Computed values

Compound  Symmetry  System  Method  Remark  Result  measured
rhombohedral Al4InSb3As2  R3m  on the lattice of GaAl4Sb3As2  SevenNet-0 (machine-learned potential)  without LO-TO splitting  ω_max(Γ) 325 cm-1  -
monoclinic GaLu3SiGe3O14  C2/m  -  PBEsol0  -  calculated VBM–CBM gap 4.55 eV  -
monoclinic AlB3NAs3  Pm  -  DFT (r2SCAN)  -  cell volume per atom 14.0 Å³ per atom  -
tetragonal GaInZrY  P4mm  on the lattice of ScZrInGa  DFT-PBEsol  -  near-Fermi-level density of states (DOS, window half-width ≈ 0.2 eV) 0.819 states/eV per atom; free-carrier plasma energy averaged over all directions 4.300 eV; in-plane Drude plasma frequency 4.841 eV; bare c-axis plasma frequency ω_p,c 2.932 eV; direction-averaged ρλ 12.40 10⁻¹⁶ Ω m²; (ρλ)_ab 9.622 10⁻¹⁶ Ω m²  -
hexagonal C6N6O3  P6_3/m  at 4 GPa  HSE06+D3(BJ)  -  lowest optical phonon frequency at Γ (imaginary shown as negative) 84.62 cm-1  -
tetragonal Au3Mg  I4/mmm  on the lattice of TiAu3  DFT (r2SCAN)  -  basal-plane resistivity due to electron-phonon scattering at 300 K 5.960 μΩ·cm; phonon-limited electrical resistivity ρ_c at 300 K 5.260 μΩ·cm; λ_e-ph 0.344; mean free path of electrons at 300 K 16.18 nm  -
tetragonal Ta2Se  P4/nmm  -1.6% uniaxial strain along [110]  r²SCAN+rVV10  -  calculated VBM–CBM gap 0.00 eV  unstrained Ta2Se (P4/nmm): band gap = 0 eV (a metal, no gap)
monoclinic MgNi4Sb  C2/m  -  hybrid DFT (HSE06)  -  calculated VBM–CBM gap 0.00 eV  -
trigonal Hg3Mn5S8  P3m1  -  WC  not the ground state  near-Fermi-level density of states (DOS, window half-width ≈ 0.4 eV) 0.106 states/eV per atom; spin polarisation in the vicinity of the Fermi level -25.94 %; highest spin moment of any atom 4.595 μB  -
D022 niobium trialuminide  -  -  r²SCAN+rVV10  -  near-Fermi-level density of states (DOS, window half-width ≈ 0.4 eV) 0.160 states/eV per atom  -
cubic PdSrF6  Fm-3m  +2% biaxial strain in the (001) plane  PET-MAD-S 1.6 (machine-learned potential)  without LO-TO splitting  ω_max(Γ) 598 cm-1  -
Rb3CuI2  Immm  +1.5% biaxial strain in the (001) plane, other dimensions held  hybrid DFT (HSE06)  -  calculated VBM–CBM gap 2.65 eV  -
tetragonal Bi2SmO4Cl  P4/mmm  -  DFT-PBEsol  -  unit-cell parameter a 3.872 Å; unit-cell parameter c 8.910 Å; crystal density 8.302 g/cm^3; mean nearest-neighbour distance 2.391 Å  a = 3.887, c = 8.95 Å (diffraction)
RbY2TlS4  P-6m2  -  hybrid DFT (HSE06)  -  calculated VBM–CBM gap 2.85 eV  -
cubic RuCeBa2O6  Fm-3m  -  DFT (LDA)  -  near-Fermi-level density of states (DOS, window half-width ≈ 0.2 eV) 0.485 states/eV per atom; spin polarisation in the vicinity of the Fermi level -54.33 %; highest spin moment of any atom 1.081 μB  -
YScAg4  C2/m  -  DFT-PBEsol  -  cell volume per atom 19.3 Å³ per atom  -
monoclinic AuKCsSb  P2_1/m  at 2 GPa  DFT-PBEsol  without LO-TO splitting  ω_max(Γ) 191 cm-1  -
tetragonal PdCo2Pt  P4mm  -  PET-OMat-S (machine-learned potential)  -  cell volume per atom 13.3 Å³ per atom  -
orthorhombic ZnSnBaSb2  Cmc2_1  at 2 GPa  DFT (r2SCAN)  -  near-Fermi-level density of states (DOS, window half-width ≈ 0.2 eV) 0.103 states/eV per atom  -
orthorhombic ordered Sc0.75Al0.25N  Cmmm  -1% biaxial strain in the (001) plane  DFT-PBEsol  doubtful: the gap is so narrow that the bands may be crossed or inverted  calculated VBM–CBM gap 0.10 eV  -
monoclinic Mg2Si2GeO8  C2  -  DFT (r2SCAN)  -  lowest optical phonon frequency at Γ (imaginary shown as negative) 203.8 cm-1; mean electronic dielectric constant ε_∞ 3.052; directionally averaged long-wavelength refractive index 1.747  -
β-cristobalite silica  I-42d  +3% biaxial strain in the (110) plane  hybrid DFT (HSE06)  -  unit-cell parameter a 5.080 Å; unit-cell parameter c 7.547 Å; crystal density 2.050 g/cm^3; mean nearest-neighbour distance 1.612 Å; shortest O–neighbor distance in the first coordination shell 1.612 Å; largest O–ligand distance in the first coordination shell 1.612 Å  unstrained SiO2 (amorphous, fused quartz): density = 2200 kg/m³ (298 K); unstrained SiO2 (β-cristobalite, I-42d): a = 5.07, c = 7.17 Å
orthorhombic Zn4CaSe4Te  Imm2  -  DFT (LDA)  -  calculated direct band gap 1.117 eV  -
anatase-type TaNO  -  -0.75% biaxial strain in the (001) plane  DFT-PBEsol  without LO-TO splitting  ω_max(Γ) 777 cm-1  unstrained TaNO (P21/c): highest zone-centre phonon = 835 cm⁻¹ (powder, Raman at ambient conditions)